When CrMo2W2C5 in Amm2 (-3% (001) biaxial strain) is calculated with PBEsol, the volume is 9.4 Å³/atom. We ran LAK on Pb3Au2 in P63/mmc and found that its density of states within about 0.2 eV of the Fermi level is 0.470 states/eV per atom. We ran PBEsol on Fe2RuCa3O9 in P4/mmm and found that its density of states within about 0.4 eV of the Fermi level is 0.401 states/eV per atom, its spin polarisation near the Fermi level is -18.18 % and its largest spin moment on one atom is 2.775 μB. When Al7Cu6Pt in P2/m is calculated with PBEsol (remark: without LO-TO splitting), the top optical phonon is 368 cm-1. We ran PET-OMat-S (machine-learned potential) on Pt6IrFe in I4/mmm (+2% (001) biaxial strain, out-of-plane dimension fixed) and found that its energy relative to the unstrained cell is 15.36 meV/atom and its mean in-plane stress, positive in tension is 8.478 GPa. We ran evGW0@r2SCAN on kyanite (Al2SiO5) (+3% strain along the [010] axis, no transverse cell relaxation) and found that its calculated smallest direct gap is 8.841 eV. Experimentally, unstrained Al2SiO5 (kyanite, P-1) has a band gap of 9.4 eV (300 K, normal-incidence specular reflectance). When B11 TiAu in P4/nmm (-1% biaxial strain in the (001) plane) is calculated with r2SCAN, the lattice constant a is 3.294 Å, the lattice constant c is 6.172 Å, the density is 12.14 g/cm³, the mean distance to the nearest neighbour is 2.714 Å, the shortest distance from Ti to its first shell of neighbours is 2.714 Å and the longest distance from Ti to its first shell of neighbours is 3.294 Å. When unstrained TiAu (P4/nmm) is measured, a = 3.335, c = 6.028 Å. When LaYP2 in R-3m is calculated with HSE06 (remark: doubtful: it includes the strain energy of another functional's geometry), the energy of formation is -1.81 eV/atom.